Sc2ZnSi2 (space group P4/mbm, #127) / MACE-MPA-0 (machine-learned potential) / formation energy -0.65 eV per atom
HfWSn (space group I4/mmm, #139) / rev-vdW-DF2 / volume 20.6 Å³ per atom
MgSc2ZrN4 (space group I-42m, #121) / HSE06 / volume 14.3 Å³ per atom
ScAuAg2 (space group I4/mmm) / HISS / volume 18.1 Å³ per atom
Sc2TaRu3Si3 (space group Amm2) / r2SCAN / volume 15.1 Å³ per atom
Cu2CdSiSSe3 (space group Cm, #8), -1.6% uniaxial strain along [100] / HSE06 / longest distance from Cd to its first shell of neighbours 2.651 Å / mean transverse strain 0.513 %
RhPdZnAl (space group P4mm, #99), -1.5% uniaxial strain along [110] / r2SCAN / mean transverse strain 0.562 %
zirconium ditelluride (ZrTe2) (space group R-3m, #166) / rVV10 / volume 32.4 Å³ per atom
NaLi2P (space group Fm-3m, #225) / PET-OMat-S (machine-learned potential) / volume 15.2 Å³ per atom
rhombohedral LaAlO3 (space group R-3c), -3% biaxial strain in the (0001) plane / r2SCAN+D3(BJ)-ATM / lowest optical phonon at the zone centre (negative if imaginary) -91.79 cm⁻¹ / mean electronic relative permittivity 4.456 / long-wavelength refractive index (mean over directions) 2.111 / birefringence (extraordinary less ordinary index) -0.001; vs experiment: unstrained LaAlO3 (R-3c): refractive index = 2 (single crystal, at 611 nm); unstrained LaAlO3 (perovskite, R-3c): electronic permittivity = 4.51 (single crystal, FTIR reflectivity with factorized TO-LO fit)
B2 YAl / r2SCAN / density of states within about 0.2 eV of the Fermi level 0.329 states/eV per atom / mean Fermi velocity 6.075 10⁵ m/s / shear modulus (Hill average) 39.77 GPa / Young's modulus (Hill average) 99.68 GPa / elastic constant C11 88.76 GPa / elastic constant C12 56.60 GPa
Zn3Al (space group R-3m, #166) / mBEEF / volume 14.9 Å³ per atom
Pd3Au (space group I4/mmm, #139) / r2SCAN / phonon-limited resistivity at 300 K 12.1 μΩ cm
HgGe2Sn2Te5 (space group Imm2) / PET-OMAD-S (machine-learned potential) / lowest optical phonon at the zone centre (negative if imaginary) -66.04 cm⁻¹
LuZnNO (space group P4/mmm) / PET-OMat-S (machine-learned potential) / volume 12.1 Å³ per atom
W3ZrTi2N6 (space group P4/mmm, #123) / PET-OMat-S (machine-learned potential) (remark: without LO-TO splitting) / highest zone-center phonon 622 cm⁻¹